Computed values

Crystal	Space group	System	Functional	Mean atomic volume [Å3/atom]	lab value
Tl$_3$BaCdTa$_3$O$_{14}$	#166	-	GGA-PBEsol	13.5	-
Nd$_2$Ir$_2$O$_7$ pyrochlore	-	-	r²SCANh	12.7	-
CaAgZnAs$_2$	#156	-	r²SCAN	21.6	-
Y23Fe8SbO48	P1	-	r²SCAN+U	13.4	-
Zr$_2$SiTeSe	#129	-	r²SCAN	21.5	-
Hf2TaNbC4	R-3m	-	GGA-PBEsol	11.5	-
Th$_3$Pd$_{20}$Ge$_6$	#225	-	r²SCAN	16.9	-
elpasolite Rb$_2$NaCrF$_6$	-	-	r²SCAN+U	14.8	volume = 14.91 Å³/atom (diffraction)
Cu$_5$Co$_6$O$_{12}$	#160	-	r²SCAN+U+rVV10	9.7	-
Fe2Sb	R-3m	-	r²SCAN	16.0	-
ZnScZr2N2	P63/mmc	-	r²SCAN	14.6	-
KCuIn$_2$S$_4$	#121	-	GGA-PBEsol	25.1	-
NbPtAl	#194	-	r²SCAN	15.8	-
Ca$_2$SiB$_2$O$_7$	#113	-	r²SCAN	10.1	volume = 10.19 Å³/atom (diffraction)
Cu$_2$ZrO$_4$	#88	-	r²SCAN+U	10.2	-
TaCuGa$_2$	#123	-	r²SCAN	14.6	-
Pt$_2$TiS$_6$	#164	-	r²SCAN+rVV10	19.2	-
Li$_2$Mg$_3$SnP$_4$	#121	NSP calculation	r²SCAN	21.1	-
Sc2(CN2)3	R-3c	-	r²SCAN	13.5	-
BaFe$_2$As$_2$	#139	-	r²SCAN	21.5	volume = 20.43 Å³/atom (293 K, diffraction)
spinel MnGa$_2$O$_4$	-	-	r²SCAN+U	10.8	-
CaTaN$_2$	#62	-	r²SCAN	12.8	-
Be₂HfTe₂Zr	P2₁/m	-	r²SCAN+rVV10	20.2	-
Rb$_2$Mg$_3$Mo$_6$O$_{16}$	#194	-	r²SCAN	13.0	-
Mg$_{26}$O$_{25}$	#148	-	r²SCAN	9.5	-
KBa$_2$Cr$_4$P$_4$	#107	-	r²SCAN+rVV10	24.4	-
CuBe$_4$AlO$_6$	#166	-	r²SCAN+U	7.8	-
Sr$_2$Cu$_2$MgZrSe$_6$	#14	-	r²SCAN	22.8	-
SnIrBr5	P212121	no spin	r²SCAN	36.7	-
BaCa4O5	R-3m	-	r²SCAN	15.1	-
TiNi$_5$Pt$_5$ZnAl$_8$	#119	-	GGA-PBEsol	13.2	-
CsZr$_4$In$_2$Ga$_2$	#65	-	r²SCAN	25.6	-